Computed values

DFT (LDA) run on Ca2MgSe3 in P-3m1, #164 finished: formation energy per atom = -1.83 eV atom⁻¹
DFT-r2SCAN run on Au4Pb4Bi3Sb in P-43m (remark: doubtful) finished: N(E) within ~0.4 eV of E_F = 0.334 states/eV per atom
DD-RSH-CAM run on strontium monoaluminate (SrAl2O4) in C2, #5 finished: computed band gap E_g = 8.29 eV [experiment: SrAl2O4 (P21): band gap 6.5 eV]
HSE06+D3 run on Br2ClI in C2/m, #12 finished: computed smallest direct gap = 2.290 eV
PET-OMAD-S (machine-learned potential) run on Nb4SeS3 in P-6m2 finished: Debye temperature from elastic wave velocities = 422.0 K
DFT-HSE06 run on Cl2FSrTl in P2_1/m, #11 finished: computed smallest direct gap = 5.310 eV
DFT (LDA) run on BaSb2Te4 in R-3m finished: arithmetic mean of the Voigt and Reuss shear moduli = 24.65 GPa, isotropic Young's modulus in the Voigt–Reuss–Hill (VRH) scheme = 62.86 GPa, elastic stiffness coefficient c11 = 75.76 GPa, elastic stiffness coefficient c12 = 20.74 GPa, elastic stiffness coefficient c13 = 38.98 GPa
DFT (LDA) run on CaLuS2 in R-3m, #166 finished: average volume per atom = 19.6 A^3/atom
DFT-PBEsol run on CuGeZr in P6_3/mmc, #194 finished: product of resistivity and electron mean free path in the ab plane = 22.55 10⁻¹⁶ Ω m², ρ_0λ along c = 10.32 10⁻¹⁶ Ω m², VRH Poisson's ratio = 0.278, longitudinal sound speed in the polycrystalline material = 5.546 km s⁻¹, polycrystalline transverse sound velocity = 3.077 km s⁻¹, Debye temperature from elastic wave velocities = 405.3 K
DFT-r2SCAN run on BaCO3 in R3m, +1% biaxial strain in the (0001) plane finished: computed smallest direct gap = 5.472 eV
DFT-r2SCAN run on CuKNa4O2Se in P4/mmm, #123, +1.5% strain applied along the [001] axis finished: mean transverse normal strain = -0.304 %
r2SCAN+D3(BJ) run on CaO3Pd in P6_322, #182 finished: average volume per atom = 13.4 A^3/atom
DFT-r2SCAN run on VTl2F4 in I4/mmm, +0.8% biaxial strain in the (001) plane (remark: without LO-TO splitting) finished: maximum zone-center phonon frequency (no LO-TO splitting) = 438 cm⁻¹
DFT-r2SCAN run on Ag2Au3Cd3 in C2/m, #12 finished: mean separation ⟨d⟩ between cadmium and its 12 closest neighbors = 2.970 angstrom
SG4 run on As4Cd2GeSi in I-4, #82, at p = 3 GPa finished: average volume per atom = 23.3 A^3/atom
PET-OMat-S+D3(BJ) (machine-learned potential) run on Zr2Sn2PtS10 in P-3m1 finished: softest optical mode frequency at q = 0 (negative if unstable) = 17.27 cm⁻¹